Calculations on Mg3Zn3STe5 in P3m1 with r²SCAN yield an E_form of -0.9 eV/atom.
With r²SCAN, we obtain for ordered Ru2Sb0.5P0.5 in P4mm an E_form of 0.0 eV/atom.
With GGA-PBEsol, we obtain for InGaAlN3 in P63mc an E_form of -0.6 eV/atom.
With GGA-PBEsol, we obtain for V5CN4 in I4/m (remark: doubtful: it includes the strain energy of another functional's geometry) an E_form of -1.1 eV/atom.
Calculations on Fe3Cu in Cmmm with WC (remark: doubtful: it includes the strain energy of another functional's geometry) yield an E_form of 0.1 eV/atom.
With r²SCAN, we obtain for PtRuNi2Si4 in Pm (remark: doubtful: it includes the strain energy of another functional's geometry) an E_form of -0.6 eV/atom.
Calculations on GeY2S4 in I-4m2 with GGA-PBEsol (remark: doubtful: it includes the strain energy of another functional's geometry) yield an E_form of -1.5 eV/atom.
With GGA-PBE, we obtain for CaTiO2Te in P3m1 an E_form of -2.3 eV/atom.
Calculations on InSr2VO6 in P4/mmm with GGA-PBEsol yield an E_form of -2.5 eV/atom.
Calculations on Sc2InGaN4 in P2/m with r²SCAN (remark: doubtful: it includes the strain energy of another functional's geometry) yield an E_form of -1.1 eV/atom.
With GGA-PBE, we obtain for NbOS in Cmmm an E_form of -1.7 eV/atom.
Calculations on ordered TlMg0.5Zn0.5H3 in Fm-3m with PET-OMat-S (machine-learned potential) yield an E_form of 0.2 eV/atom.
With PET-OMat-S (machine-learned potential), we obtain for SnGePb3 in R3m an E_form of 0.2 eV/atom.
Calculations on Sn3CGe2 in P3m1 with GGA-PBEsol yield an E_form of 0.5 eV/atom.
With GGA-PBEsol, we obtain for orthorhombic Fe3B in Pnma an E_form of -0.3 eV/atom.
Calculations on ZrHf3O8 in Cmmm with MACE-MPA-0 (machine-learned potential) yield an E_form of -3.7 eV/atom.
With PET-OMat-S (machine-learned potential), we obtain for Pb3Hg2S3Se2 in R3m an E_form of -0.3 eV/atom.
With LDA, we obtain for ordered InP0.75As0.25 in Amm2 an E_form of -0.2 eV/atom.
Calculations on ordered CoPtSi0.5Ge0.5 in P-6m2 with MACE-MPA-0 (machine-learned potential) yield an E_form of -0.3 eV/atom.
With PET-OMat-S (machine-learned potential), we obtain for WFeB in Fmmm an E_form of -0.1 eV/atom.
Calculations on ordered Ga0.4Al0.6As in R3m with rSCAN (remark: doubtful: it includes the strain energy of another functional's geometry) yield an E_form of -0.6 eV/atom.
Calculations on willemite-II silicon nitride with vdW-DF-cx (remark: doubtful: it includes the strain energy of another functional's geometry) yield an E_form of -1.3 eV/atom. Experimentally, Si3N4 (P63) has a formation enthalpy of -828 kJ/mol (powder, 298.15 K, fluorine combustion calorimetry).
With GGA-PBE, we obtain for Zn2Al3InSe8 in C2 (remark: doubtful: it includes the strain energy of another functional's geometry) an E_form of -0.8 eV/atom.
Calculations on Ce3HfO8 in P4/mmm with GGA-PBE yield an E_form of -3.4 eV/atom.